First-principles data

1. SiGeO4 (I41md): rigid-ion Morse (force field) V/N 8.9 Å3/atom
2. Hf6CN3 (#6), -0.75% (100) biaxial strain: r²SCAN V/N 13.8 Å3/atom
3. KScHf2O6 (#123): MACE-MPA-0 (machine-learned potential) V/N 13.5 Å3/atom
4. Sn2GeSe3 (#164), +3% (10-10) biaxial strain: PBEsol V/N 25.4 Å3/atom
5. W2TiSnS8 (#187): GFN1-xTB (tight binding) (remark: doubtful: it relaxed to a cell whose proportions differ from the given one's by over 8%) V/N 16.8 Å3/atom
6. Rb4HCl3 (#123), -1.5% (100) biaxial strain: PBEsol V/N 32.8 Å3/atom
7. Ti2Ta3Nb3C4 (P3m1): optB88-vdW V/N 13.8 Å3/atom
8. CuCoAl2 (#123): PBE V/N 12.5 Å3/atom
9. Cs2AgAsCl6 (#123), at 6 gigapascals: PBE V/N 25.3 Å3/atom
10. NiCoO2 (#166), +1.5% (0001) biaxial strain: rigid-ion Morse (force field) V/N 13.6 Å3/atom
11. open-framework Si (Si24) (#63), at 6 gigapascals: GFN1-xTB (tight binding) V/N 22.2 Å3/atom; vs experiment: Si (Fd-3m) at ambient pressure: volume 20.02 Å³/atom (298 K, diffraction)
12. Cd5Be3Te8 (#8): PET-OMAD-S (machine-learned potential) V/N 29.1 Å3/atom
13. CdHgTe2 (#160): PBEsol V/N 34.2 Å3/atom
14. Fe2Co2PtNi7 (#25), +4.5% (001) biaxial strain: PBE V/N 11.8 Å3/atom
15. YInN2 (#115): MACE-MPA-0+D3(BJ) (machine-learned potential) V/N 17.1 Å3/atom
16. BiSbTe3 (R3m): revPBE+D3(BJ) V/N 31.9 Å3/atom